Simulation summary

Calculations on Sr2ZnTeO6 (C2/m) with DFT-PBEsol yield a mass density of 6.133 g/cm3, a mean nearest-neighbor separation of 2.066 Å, a lattice parameter a of 9.704 Å, a b lattice parameter of 5.605 Å, a cell parameter along the c axis of 5.681 Å and an angle β between the conventional lattice vectors a and c of 125.6 degrees. In the lab, it shows b = 5.62 Å (room-temperature powder XRD, on the paper's own axes).
Calculations on Al4PtCoIr2 (No. 65) with DFT-r2SCAN yield a mass density of 11.72 g/cm3, a mean nearest-neighbor separation of 2.543 Å, a lattice parameter a of 5.927 Å, a b lattice parameter of 11.95 Å, a cell parameter along the c axis of 2.988 Å and a ⟨dNN⟩ (Ir site, 14-fold coordination) of 2.762 Å.
With DFT-r2SCAN, we obtain for PbSiGe2 (No. 115) a mass density of 6.068 g/cm3, a mean nearest-neighbor separation of 2.527 Å, a lattice parameter a of 4.158 Å, a cell parameter along the c axis of 24.10 Å and a ⟨dNN⟩ (Pb site, 4-fold coordination) of 2.684 Å.
Calculations on NiPdPtMn (No. 47) with DFT-PBEsol yield a mass density of 12.97 g/cm3, a mean nearest-neighbor separation of 2.638 Å, a lattice parameter a of 3.665 Å, a b lattice parameter of 3.795 Å, a cell parameter along the c axis of 3.822 Å and a ⟨dNN⟩ (Mn site, 12-fold coordination) of 2.659 Å.